Simulation summary

r2SCAN+rVV10 gives LiYF₄ [I4₁/a, No. 88] a mean atomic volume of 11.7 A^3/atom. Measurements on it find a volume of 11.93 Å³/atom (diffraction).
r2SCAN predicts that KMgSbCl₆ [P312, No. 149] has a mean atomic volume of 29.7 A^3/atom.
SOGGA predicts that Hg₄N₂ICl [P6₃/mmc, No. 194] has a mean atomic volume of 26.9 A^3/atom.
HSE06 predicts that Hf₆GaSb₂ [P6̄2m, No. 189] has a mean atomic volume of 21.2 A^3/atom.
PBEsol gives In₂AlSb₃ [Pmmn, No. 59] a mean atomic volume of 25.7 A^3/atom.
PBEsol gives Hf4Ta3NbN4 [I4mm] a mean atomic volume of 13.8 A^3/atom.
PBEsol gives Sc₄Nb₄Bi₃As [Amm2, No. 38] a mean atomic volume of 20.7 A^3/atom.
r2SCAN predicts that Hf₆CO₂ [P3̄1m, No. 162] has a mean atomic volume of 15.6 A^3/atom.
r2SCAN predicts that PtAuAgZn [P4mm, No. 99] has a mean atomic volume of 15.8 A^3/atom.
PET-OMat-S (machine-learned potential) predicts that YbNiGa [Pnma, No. 62] has a mean atomic volume of 17.2 A^3/atom.
PBEsol0 gives zinc-blende CdS [F-43m] a mean atomic volume of 24.6 A^3/atom. When it is measured, the volume is 24.81 Å³/atom (diffraction).
r2SCAN predicts that 2H-Ag has a mean atomic volume of 17.3 A^3/atom. Measurements on Ag (P63/mmc) find a volume of 17.81 Å³/atom (diffraction).
HSE06 predicts that Zn₃SSe₂ [Cc, No. 9] has a mean atomic volume of 22.0 A^3/atom.
HSE06 predicts that Li₃NbO₄ [Pmn2₁, No. 31] has a mean atomic volume of 11.2 A^3/atom. As measured, Li3NbO4 (C2/m) has a volume of 9.39 Å³/atom (20 K, diffraction).
r2SCAN+D3(BJ) gives WV3Se8 [Cm] a mean atomic volume of 20.2 A^3/atom.
r2SCAN gives WSiGe [P3212] a mean atomic volume of 14.2 A^3/atom.
r2SCAN gives Mg6RhAg2 [P-3m1] a mean atomic volume of 18.3 A^3/atom.
PBEsol gives ZnAl₂SnN₄ [Pm, No. 6] a mean atomic volume of 11.9 A^3/atom.
PET-OMAD-S (machine-learned potential) gives Pb3S2Te [C2/m] a mean atomic volume of 28.4 A^3/atom.
PBEsol gives CaCuAl [I4/mmm, No. 139] a mean atomic volume of 21.0 A^3/atom.
EAM (force field) predicts that TiWMoAl [F4̄3m, No. 216] has a mean atomic volume of 17.0 A^3/atom.
r2SCAN gives HfTiGe [P6̄2m, No. 189] a mean atomic volume of 17.6 A^3/atom.
BEEF-vdW gives Rh2P2SeS [P21] a mean atomic volume of 16.3 A^3/atom.
MACE-MPA-0+D3(BJ) (machine-learned potential) predicts that Sb2OS2 [P4/nmm] has a mean atomic volume of 19.8 A^3/atom. When Sb2OS2 (P-1) is measured, the volume is 21.36 Å³/atom (diffraction).
HISS predicts that CaMgTi₄O₈ [Amm2, No. 38] has a mean atomic volume of 10.2 A^3/atom.
PBEsol predicts that BaO [P6₃/mmc, No. 194] has a mean atomic volume of 24.1 A^3/atom.
HSE06 gives K4SnPbSe2Te2 [Pm] a mean atomic volume of 41.0 A^3/atom.
PBEsol gives In4GaAsSb4 [I-4m2] a mean atomic volume of 32.1 A^3/atom.
PBEsol gives Ir₆TeS₃ [R3, No. 146] a mean atomic volume of 16.7 A^3/atom.
r2SCAN gives CrB-type MnB a mean atomic volume of 8.3 A^3/atom. In experiments on MnB (Pnma), the volume is 8.59 Å³/atom (300 K, diffraction).
SCAN+rVV10 gives zinc-blende LiCl a mean atomic volume of 19.9 A^3/atom. Experiment gives LiCl (Fm-3m) a volume of 17.00 Å³/atom (diffraction).
MS0 predicts that Ta6PdRhPt4 [I4/mmm] has a mean atomic volume of 15.6 A^3/atom.